Calculated properties

[PET-OMat-S (machine-learned potential)] cubic Cr6HgGe (Pm-3, No. 200): atomic volume = 13 Å^3/atom
[GGA-PBE] tetragonal Mg2SnZnO4 (P4/mmm, No. 123): atomic volume = 12 Å^3/atom
[PBE+D3] tetragonal GeS2 (P42/nmc, No. 137): atomic volume = 23 Å^3/atom; vs experimental value: GeS2 (I-42d): volume 22.88 Å³/atom (diffraction)
[GGA-PBEsol] Li2AgCd (F-43m): atomic volume = 17 Å^3/atom
[GGA-PBE] orthorhombic Li2TaNbO6 (Amm2, No. 38): atomic volume = 14 Å^3/atom
[r2SCAN meta-GGA] SnSi2 (C2/m): atomic volume = 24 Å^3/atom
[optB88-vdW] orthorhombic SnHfN2 (Ima2, No. 46): atomic volume = 17 Å^3/atom
[PBE+D3] matlockite-type BaFCl: atomic volume = 24 Å^3/atom; vs experimental value: volume 23.56 Å³/atom (diffraction)